Simulation summary

Cs2SrMnI4Br2 in I4/mmm
functional: r2SCAN meta-GGA
harmonic average of the effective mass of holes over crystal directions: 0.807 mₑ
highest Γ-point phonon frequency of the simulation cell: 183.9 cm-1
maximum local spin moment: 4.574 μB

ZrNb3C2N2 in P4/mmm
functional: r2SCAN meta-GGA
atomic volume: 11.4 Å³ per atom

Zn4P2IBr in I-4
functional: SCAN
calculated band-gap energy: 2.20 eV

BaPdO3 in P63mc
functional: r2SCAN meta-GGA
me*: 1.46 mₑ

ordered Pd2Ge0.5Si0.5 in P4/mmm
functional: DFT (PBEsol)
ρ_calc: 9.325 g/cm3
average nearest-neighbor distance ⟨dNN⟩: 2.458 Å
lattice parameter along the a axis: 3.944 Å
lattice parameter c: 6.026 Å
mean bond length between the Pd site and its 4 nearest neighbours: 2.482 Å

MgAu2Sn in Pm
functional: DFT (PBEsol)
lowest optical-branch frequency at the BZ center (negative for an imaginary mode): 48.09 cm-1

Cd2ZnSe3 in I-4m2, at 3 GPa
functional: r2SCAN meta-GGA
calculated minimum vertical band gap: 1.308 eV
observed: Cd2ZnSe3 (alloy, P63mc) at ambient pressure: band gap 1.99 eV (295 K, photoluminescence)

2H-MoTe2 in P63/mmc, +0.75% uniaxial strain along [1-100]
functional: PBEsol on HSE06 bands+SOC
spherically averaged electron mobility μn (300 K): 159.1 cm² V⁻¹ s⁻¹
electron mobility parallel to the applied stress at 300 K: 142.3 cm² V⁻¹ s⁻¹
electron mobility μe at 300 K averaged over directions normal to the stress axis: 167.6 cm² V⁻¹ s⁻¹
hole mobility μh at 300 K (averaged over directions): 86.06 cm² V⁻¹ s⁻¹
μh along the stress axis at 300 K: 107.0 cm² V⁻¹ s⁻¹
average hole mobility perpendicular to the stress at 300 K: 75.58 cm² V⁻¹ s⁻¹

CaLi2In in Fm-3m
functional: DFT (PBEsol)
atomic volume: 21.4 Å³ per atom

V2Co3 in I4/mmm, at p = 16 GPa
functional: r2SCAN meta-GGA
magnetic moment per atom: 0.43 μB/atom

Ba3Cu2O5 in Immm
functional: HSE06 hybrid DFT
electronic DOS in a window of about ±0.2 eV centered on the Fermi energy: 0.144 states/eV per atom

Rb2MgSiSe4 in I-42m
functional: HSE06 hybrid DFT
calculated minimum vertical band gap: 3.808 eV

Pt7Ni in Fm-3m
functional: EAM (force field)
atomic volume: 14.5 Å³ per atom

RbGaH4 in F-43m, constrained to the CsGaH4 lattice
functional: DFT (PBEsol)
lowest optical-branch frequency at the BZ center (negative for an imaginary mode): -56.91 cm-1
mean clamped-ion dielectric constant: 2.612
mean long-wavelength refractive index: 1.616
optical birefringence (extraordinary minus ordinary): 0.000

YTaN2O in Pmc21
functional: HSE06 hybrid DFT
lowest optical-branch frequency at the BZ center (negative for an imaginary mode): 91.74 cm-1

NbSbP2O10 in P4mm
functional: r2SCAN meta-GGA
remark: doubtful: the cell and its end members may not have kept one structure
mixing energy relative to NbPO5 and SbPO5 in the P4/nmm structure: 6.337 meV/atom